Within SCAN, tetragonal La2CoPdGe4Si2 (space group P4mm, No. 99) (1 + 1 superlattice) is found to have a near-Fermi-level density of states (DOS, window half-width ≈ 0.4 eV) of 0.329 states/eV per atom.

Within r2SCAN, tetragonal TiFe2Al (space group P4/mmm, No. 123) is found to have a cell volume per atom of 12.2 Å³/atom.

Ta6AgAu (space group P4/mmm) (1 + 1 superlattice) was studied in BEEF-vdW, where its cell volume per atom equals 18.3 Å³/atom.

Within PBEsol, tetragonal CdHgTe2 (space group P4/nmm, No. 129) (4 + 4 superlattice) is found to have a near-Fermi-level density of states (DOS, window half-width ≈ 0.4 eV) of 0.493 states/eV per atom.

Co3Ga (space group I4/mmm) was studied in RPA@PBEsol (remark: doubtful: it includes the strain energy of another functional's geometry), where its ΔHf equals -0.09 eV per atom.

Within r2SCAN, tetragonal MgCdTeSe (space group P4/mmm, No. 123) (3 + 3 superlattice) is found to have a cell volume per atom of 24.8 Å³/atom.

Within LAK, CoNiSi2 (space group P21/m) (1 + 1 superlattice) is found to have a near-Fermi-level density of states (DOS, window half-width ≈ 0.4 eV) of 0.309 states/eV per atom.

HfTiPd2Ni2Al2 (space group P-4m2) (1 + 1 superlattice) was studied in r2SCAN, where its cell volume per atom equals 14.4 Å³/atom.

Within LDA, monoclinic Ti2AgAu (space group P2/m, No. 10) (2 + 2 superlattice) is found to have a near-Fermi-level density of states (DOS, window half-width ≈ 0.4 eV) of 1.289 states/eV per atom and a degree of spin polarisation around EF of 2.06 %.

cubic CrFeGe2 (space group Fm-3m, No. 225) was studied in PBEsol+DMFT, where its maximum PM-phase persistent d-shell moment equals 1.430 μB, its largest instantaneous d-shell magnetic moment equals 2.349 μB and its effective mass enhancement equals 2.186.

MnFeCo2Ge2 (space group Pmc21) (1 + 1 superlattice) was studied in PBEsol, where its cell volume per atom equals 12.0 Å³/atom.

orthorhombic PdB (space group Pnma, No. 62) was studied in PBEsol, where its near-Fermi-level density of states (DOS, window half-width ≈ 0.4 eV) equals 0.395 states/eV per atom.

Li2LaBiSe4 (space group P2/m) was studied in PBEsol, where its cell volume per atom equals 24.2 Å³/atom.

trigonal Sn4S2Se5Te (space group P3m1, No. 156) was studied in LDA, where its near-Fermi-level density of states (DOS, window half-width ≈ 0.4 eV) equals 0.163 states/eV per atom.

NiPdAl (space group P4/nbm) (2 + 2 superlattice) was studied in vdW-DF-C09 (remark: doubtful: it includes the strain energy of another functional's geometry), where its ΔHf equals -0.37 eV per atom.

monoclinic Zr2SnPt (space group C2/m, No. 12) (2 + 2 superlattice) was studied in HSE06, where its calculated VBM–CBM gap equals 0.00 eV.

MnFeNi4Si2 (space group P4/mmm) was studied in PBEsol, where its ΔHf equals -0.38 eV per atom.

Within N12-SX, a two-dimensional crystal of BSe (two layers, turned 180°, Se over Se) is found to have a calculated VBM–CBM gap of 3.46 eV.

Within BEEF-vdW, anti-CdI2-type Ti2O (space group P-3m1) is found to have a cell volume per atom of 12.4 Å³/atom.

Within HSE06+D3(BJ), a two-dimensional crystal of Ta2CSeTe (two layers, parallel, Te over C) (remark: doubtful) is found to have an electron work function of 5.03 eV.

Within BEEF-vdW, monoclinic Ta4InGa (space group C2/m, No. 12) is found to have a calculated VBM–CBM gap of 0.00 eV.

Within SevenNet-0+D3(BJ) (machine-learned potential), cubic antiperovskite Ca3GeO (space group Pm-3m) is found to have a cell volume per atom of 20.5 Å³/atom. Experimentally, it has a volume of 21.14 Å³/atom (diffraction).

rhombohedral Pt2Mg3Ag3 (space group R-3m, No. 166) (1 + 1 superlattice) was studied in EAM (force field), where its compression modulus equals 73 GPa.

Within LDA, orthorhombic Al2NbVO8 (space group Pmma, No. 51) (2 + 2 superlattice) (remark: doubtful) is found to have an effective mass of electrons of 3.65 m0.